{"formula": "ZnGa2Se4", "sg": "P-42m", "xc": "hybrid DFT (HSE06)", "volume [Å³/atom]": 24.3}
{"formula": "Bi2TlO4F", "sg": "C2/m", "xc": "B1WC", "theoretical band gap [eV]": 2.66}
{"formula": "Ti2GaAl3", "sg": "Cmmm", "xc": "PET-OMat-S (machine-learned potential)", "energy of formation [eV/atom]": -0.44}
{"formula": "Sr6As3ICl2", "sg": "C2/m", "xc": "DFT (r2SCAN)", "hole mass (harmonic mean over directions) [m_e]": 0.719, "highest zone-centre vibration of the computed cell [cm⁻¹]": 181.1, "energy of mixing from Sr2AsCl and Sr2AsI in the R-3m structure [meV/atom]": 15.64}
{"formula": "Ba2ZnO2Br2", "sg": "C2/m", "xc": "DFT (PBEsol)", "elastic Debye temperature [K]": 212.3}
{"formula": "Hf2TaSe4Te2", "sg": "C2/m", "xc": "HSE06+D3(BJ)", "energy of formation [eV/atom]": -1.09}
{"formula": "In3Ni2", "sg": "Immm", "xc": "DFT (LDA)", "volume [Å³/atom]": 17.3, "experiment": "In3Ni2 (P-3m1): volume = 17.65 Å³/atom (diffraction)"}
{"formula": "HgGaAlS3Se", "sg": "P1", "case": "-3% isotropic strain within the (010) plane", "xc": "HISS", "theoretical smallest direct gap [eV]": 2.945}
{"formula": "CH2N4", "sg": "P1", "xc": "rev-vdW-DF2", "lowest optical phonon at the zone centre (negative if imaginary) [cm⁻¹]": 127.6}
{"formula": "ZnHfO3", "sg": "R3c", "xc": "hybrid DFT (HSE06)", "theoretical band gap [eV]": 5.34}
{"formula": "Cs2NaRhF6", "sg": "Fm-3m", "case": "+1.5% biaxial strain in the (001) plane", "xc": "DFT (r2SCAN)", "energy relative to the unstrained cell [meV/atom]": 1.564, "mean in-plane stress, positive in tension [GPa]": 0.974}
{"formula": "SrAgCuGe2", "sg": "I-4m2", "xc": "DFT (PBEsol)", "elastic constant C33 [GPa]": 134.2, "elastic constant C44 [GPa]": 42.86, "Poisson's ratio (Hill average)": 0.284, "longitudinal speed of sound in a polycrystal [km/s]": 4.331, "transverse speed of sound in a polycrystal [km/s]": 2.381, "elastic Debye temperature [K]": 293.6}
{"formula": "Al3Au4Zn", "sg": "P4/mmm", "xc": "PBEsol+D3(BJ)", "theoretical band gap [eV]": 0.00}
{"formula": "In3AlAs2Sb2", "sg": "Pmm2", "case": "+1% [010] uniaxial strain", "xc": "DFT (LDA)", "volume [Å³/atom]": 29.3}
{"formula": "Pt2PdGe", "sg": "Fmmm", "xc": "DFT (PBEsol)", "volume [Å³/atom]": 14.8}
{"formula": "Sr3CaH8", "sg": "I4/mmm", "xc": "DFT (r2SCAN)", "volume [Å³/atom]": 15.8}